Calculated properties

In2BiSb [I-42d]
functional: r2SCAN+rVV10
magnetic moment: 0.00 μB per atom

Na8TbPaMo8O32 [I-4], (101) surface
functional: DFT-r2SCAN
remark: may be polar
surface energy: 0.62 J/m²

MgRh2S4 [Fd-3m, No. 227]
functional: DFT-r2SCAN
shear modulus: 39 GPa
Young's modulus: 103 GPa

La3V2N6 [I4/mmm, No. 139]
functional: DFT-r2SCAN
density: 6.58 g/cm³
energy above competing phases: -141 meV/atom
cohesive energy: 6.06 eV/atom
states at Fermi level: 0.25 per eV per atom

NaNdTi2O6 [Pmc2_1, No. 26]
functional: DFT-r2SCAN
volume: 11.4 Å³ per atom

AgCd2InSe4 [I-42m, No. 121]
functional: DFT-HSE06
calculated band gap: 1.19 eV

Ga35CrN36 [Cm]
functional: DFT-r2SCAN
bulk modulus: 196 GPa

NaBi2FeO6 [P2_1, No. 4]
functional: r2SCAN+U
formation energy: -1.42 eV per atom

Cs2Pb2Te3 (100) [I2_13, No. 199]
functional: r2SCAN+rVV10
remark: perhaps lowered by a distortion
surface energy: 0.24 J/m²

Sr4SnO6 [R-3c, No. 167]
functional: DFT-r2SCAN
binding energy of a hydrogen-like donor: 31.1 meV
orbital radius of a hydrogen-like donor: 15.1 Å
static permittivity that screens a point charge: 15.1

La2InH2 [I4/mmm, No. 139], neutral V_La defect
functional: DFT-r2SCAN
change of the net moment by a vacancy: 0.00 μB

ferroelectric orthorhombic zirconium(IV) oxide
functional: G0W0 with the Bethe-Salpeter equation (from r2SCAN)
energy of the lowest direct exciton by G0W0 and the Bethe-Salpeter equation: 5.38 eV
calculated binding energy of the exciton that the optical gap counts: 0.59 eV

Co4Pt [I4/m, No. 87]
functional: DFT-r2SCAN
bulk modulus: 206 GPa

hcp elemental ruthenium [P6_3/mmc, No. 194]
functional: DFT-r2SCAN
shear modulus: 209 GPa
Young's modulus: 520 GPa
experimental value: shear modulus = 170 GPa (hexagonal, 293 K), Young's modulus = 432 GPa (hcp)

Yb2Zn17 [R-3m, No. 166]
functional: DFT-r2SCAN
density: 8.21 g/cm³
energy above competing phases: 0 meV/atom
cohesive energy: 1.77 eV/atom
states at Fermi level: 0.45 per eV per atom

La6Pb3N2 [I4/mmm, No. 139]
functional: DFT-r2SCAN
magnetic moment: 0.00 μB per atom

Li3GaF6 (trilithium hexafluorogallate) [R3, No. 146]
functional: DFT-r2SCAN
formation energy: -3.09 eV per atom

La2Te2S [Pnma, No. 62]
functional: r2SCAN+rVV10
density: 5.91 g/cm³
energy above competing phases: 100 meV/atom
cohesive energy: 5.32 eV/atom

ordoñezite (zinc antimonate)
functional: r2SCAN+rVV10
shear modulus: 96 GPa
Young's modulus: 248 GPa

Mg16TiGe7Si8N32 [Cm]
functional: r2SCANh
volume: 11.1 Å³ per atom

Cu3O2 [R-3m]
functional: DFT-r2SCAN
volume: 12.6 Å³ per atom

CsEr2Ag3Te5 (010) [Cmcm, No. 63]
functional: r2SCAN+rVV10
remark: 4f levels left out
ionization energy: 3.24 eV

Rb2HgSnS4 [C2, No. 5]
functional: DFT-HSE06
magnetic moment: 0.00 μB per atom

Cu32Hg15SnO64 [I-4, No. 82]
functional: r2SCAN+U
volume: 11.0 Å³ per atom

CdGa4Sb4Te [R3m, No. 160]
functional: DFT-HSE06
calculated least direct gap: 0.64 eV
calculated band gap with spin-orbit coupling: 0.40 eV
experimental value: CdGa4Sb4Te (alloy, F-43m): band gap = 0.8 eV (300 K, handbook value)

Hf2CSe MAX phase
functional: r2SCAN+rVV10
bulk modulus: 173 GPa

W3B [Cmcm, No. 63]
functional: DFT-r2SCAN
density: 17.59 g/cm³
energy above competing phases: 77 meV/atom
cohesive energy: 7.65 eV/atom
states at Fermi level: 0.49 per eV per atom

ReFeSi [P3m1, No. 156]
functional: DFT-r2SCAN
formation energy: -0.12 eV per atom

tetragonal lead(II) titanate
functional: DFT-r2SCAN
mean surface energy of the equilibrium shape: 0.828 J/m²

Cs3Y3HgCd2Se9 [Cmcm, No. 63]
functional: DFT-HSE06
calculated band gap: 2.83 eV

Ca2CdAs2 (201) [Cm, No. 8]
functional: DFT-r2SCAN
remark: may be polar
surface energy: 0.75 J/m²

Ag2MgGeO4 [Pc, No. 7]
functional: DFT-r2SCAN
volume: 13.8 Å³ per atom